Computed values

indium(I) bromide (space group No. 63), two-dimensional structure, 1-layer-thick film; rev-vdW-DF2; theoretical min. direct gap 2.565 eV [measured: bulk InBr (Cmcm): smallest direct gap = 2.33 eV (2 K, polarised reflection)]
(11-20)-oriented InGaBAs3 surface (space group No. 156), thickness t = 3.9 Å; PBEsol; theoretical min. direct gap 1.474 eV
(0001)-oriented α-quartz silicon dioxide surface (space group No. 154), thickness t = 5.4 Å; PBE; theoretical min. direct gap 3.589 eV [measured: bulk SiO2 (P42/mnm): optical gap = 8.75 eV (single crystal, 290 K, optical absorption threshold)]
CsRbI2 (space group R-3m), (11-20) surface, 5.4 Å film; HSE06@PBE; theoretical min. direct gap 4.599 eV
(110)-oriented diamond-cubic germanium surface, H-passivated thin film, t = 12.1 Å; PBEsol; theoretical min. direct gap 0.918 eV
(010)-oriented Ge2BiSbTe5 surface (space group No. 8), thickness t = 6.1 Å; LDA; theoretical min. direct gap 0.892 eV
hawleyite (cadmium(II) sulfide), (110) facet, thickness t = 6.2 Å; PBEsol; theoretical min. direct gap 1.754 eV [measured: bulk CdS (sphalerite, F-43m): band gap = 2.42 eV (298 K)]
(110)-oriented sphalerite-type cadmium telluride surface, thickness t = 11.7 Å; PBE0@PBE; theoretical min. direct gap 2.596 eV [measured: bulk CdTe (cubic, F-43m): band gap = 1.45 eV]
AuCuIn2O4 (space group No. 12); PBE+D3(BJ) (remark: doubtful: the gap is so narrow that the bands may be crossed or inverted); theoretical min. direct gap 0.224 eV
InGa2Al2As5 (space group Cm), (010) surface, 8.2 Å film; PBE; theoretical min. direct gap 1.316 eV
Ga2AlAs3 (space group No. 119); LAK (remark: doubtful: the result may owe much to the strain of another method's geometry); theoretical min. direct gap 1.495 eV
ordered In0.5Ga0.5Se (space group No. 156), two-dimensional structure, 2-layer slab; HSE06; theoretical min. direct gap 1.895 eV
GeSiO4 (space group P2/c), (001) surface, 9.3 Å film; RPBE; theoretical min. direct gap 3.191 eV
ordered W0.5Mo0.5Se2 (space group No. 59), two-dimensional structure, 1-layer-thick film; PBE0@PBE; theoretical min. direct gap 2.741 eV [measured: bulk W0.5Mo0.5Se2 (alloy, P63/mmc): smallest direct gap = 1.6 eV (80 K, reflectance)]
monoclinic arsenic(III) selenide, two-dimensional structure, 1-layer-thick film; PBE0@PBE; theoretical min. direct gap 3.515 eV [measured: bulk As2Se3 (phase not stated): smallest direct gap = 2.2 eV (single crystal, optical absorption and photoconduction)]
(11-20)-oriented ordered MgS0.5Se0.5 surface (space group No. 166), thickness t = 9.4 Å; PBEsol; theoretical min. direct gap 1.055 eV
(110)-oriented YAl2N3 surface (space group No. 36), thickness t = 15.0 Å; PBEsol; theoretical min. direct gap 2.167 eV
zinc-blende HgSe (space group F-43m), (110) surface, 10.9 Å film; WC; theoretical min. direct gap 0.531 eV [measured: bulk HgSe (F-43m): band gap = 0.0 eV (zero-gap material)]
rock salt potassium fluoride; PBE; theoretical min. direct gap 6.287 eV [measured: band gap = 11.0 eV]
Si5C3Ge2 (space group C2); AM05; theoretical min. direct gap 0.476 eV
HfSn2SSe5 (space group Cm); HSE06@PBE; theoretical min. direct gap 1.256 eV
(10-10)-oriented wurtzite gallium(III) nitride surface, thickness t = 11.0 Å; PBE; theoretical min. direct gap 1.631 eV [measured: bulk GaN (P63mc): band gap = 3.34 eV]
ScGaS3 (space group No. 156); PBE; theoretical min. direct gap 1.266 eV
2H-molybdenum ditelluride, two-dimensional structure, 1-layer-thick film; PBE0@PBE; theoretical min. direct gap 2.341 eV [measured: bulk MoTe2 (P63/mmc): smallest direct gap = 1.03 eV (room-temperature photoluminescence)]
(10-10)-oriented In3AlGa2P3As3 surface (space group No. 157), thickness t = 18.5 Å; HSE06@PBE; theoretical min. direct gap 1.277 eV
MgInAlO4 (space group R3m), (11-20) surface, 6.6 Å film; PBE0; theoretical min. direct gap 4.077 eV
(100)-oriented hafnium dioxide surface (space group No. 137), thickness t = 7.1 Å; rSCAN; theoretical min. direct gap 4.372 eV [measured: bulk HfO2 (phase not stated): smallest direct gap = 5.9 eV]
(010)-oriented SnGe4Se2Te3 surface (space group No. 8), thickness t = 8.2 Å; HSE06@PBE (remark: doubtful); theoretical min. direct gap 1.136 eV
(11-20)-oriented NaMoO2 surface (space group No. 166), thickness t = 5.6 Å; r2SCAN (remark: doubtful: the gap is so narrow that the bands may be crossed or inverted); theoretical min. direct gap 0.128 eV
gallia, film, in (100) orientation,, ~12 Å thick; PBE; theoretical min. direct gap 2.045 eV
(010)-oriented Rh2O3(II)-type aluminium oxide surface, thickness t = 9.6 Å; r2SCAN; theoretical min. direct gap 3.198 eV [measured: bulk Al2O3 (R-3c): band gap = 8.8 eV]
SnZnSe2 (space group No. 160), two-dimensional structure, 2-layer slab; LDA; theoretical min. direct gap 0.771 eV